Calculated properties

crystal; symmetry; functional; longitudinal speed of sound in a polycrystal [km/s]; transverse speed of sound in a polycrystal [km/s]; elastic Debye temperature [K]; experimental value
CdMgGe2P4; I-4, tetragonal; vdW-DF-cx; 5.335; 2.897; 339.0; -
cubic perovskite NbCsO3; -; LDA; 7.393; 4.362; 604.4; -
Zr2HfSi3N8; P1, triclinic; PBEsol; 6.701; 3.572; 524.8; -
GeCSi14; Pm, monoclinic; MACE-MPA-0 (machine-learned potential); 7.325; 4.183; 516.2; -
GaIn3SbP3; R3m, rhombohedral; PBE; 4.393; 2.457; 270.6; -
ordered AlAs0.75P0.25; P-43m, cubic; PET-MAD-S 1.6+D3(BJ) (machine-learned potential); 6.109; 3.489; 412.1; -
In4GaP5; Imm2; PBEsol; 4.997; 2.745; 315.0; -
zinc-blende CdSe; F-43m, cubic; PBEsol; 3.612; 1.666; 183.5; "CdSe (P63mc): longitudinal speed of sound 3.68 km/s (polycrystal, 295 K, ultrasonic pulse-echo), Debye temperature 180 K; CdSe (hexagonal, class 6mm, P63mc): transverse speed of sound 1540 m/s (piezoelectrically stiffened shear mode v4D)"
Cu2Co; I4/mmm, tetragonal; PBE; 5.066; 2.493; 367.2; -
Sn2SiGe3; Cm, monoclinic; GFN1-xTB (tight binding); 4.459; 2.235; 250.8; -
diamond cubic Si; Fd-3m, cubic; AM05; 8.700; 5.174; 627.5; longitudinal speed of sound 9101 m/s, transverse speed of sound 5.4 km/s, Debye temperature 645 K (single crystal, 280 K)
GaYO3; R3c, rhombohedral; r²SCAN; 6.450; 3.541; 525.4; -